We ran LAK on NaPCO (R3m) and found that its calculated lowest direct bandgap is 3.362 eV. When MgZn2SSe2 (I-4m2) is calculated with HSE06@PBE, the calculated lowest direct bandgap is 2.993 eV. When SiC (P3m1) (at 7.5 GPa) is calculated with mBJ, the calculated lowest direct bandgap is 3.879 eV. In experiments on SiC (3C, F-43m) at ambient pressure, the smallest direct gap is 6.0 eV (298 K). When beta-silver monoiodide (P6_3mc) is calculated with PBE0, the calculated lowest direct bandgap is 2.721 eV. In the lab, it shows a band gap of 2.8 eV. When Li3Sb (trilithium antimonide) (Fm-3m) (uniaxial [111] strain of -2.25%) is calculated with DFT-PBE, the calculated lowest direct bandgap is 2.314 eV. As measured, Li3Sb (Fm-3m) has a smallest direct gap of 3.1 eV (film, optical). When LiZnF3 (Pm-3m) is calculated with HSE06@PBE, the calculated lowest direct bandgap is 7.638 eV. When strontium gallium tin hydride (SrGaSnH) (P3m1) (uniaxial [0001] strain of +3%) is calculated with DFT-r2SCAN, the calculated lowest direct bandgap is 0.887 eV. When ZnCdSeTe (Pmm2) is calculated with GW (G₀W₀@PBE), the calculated lowest direct bandgap is 1.266 eV.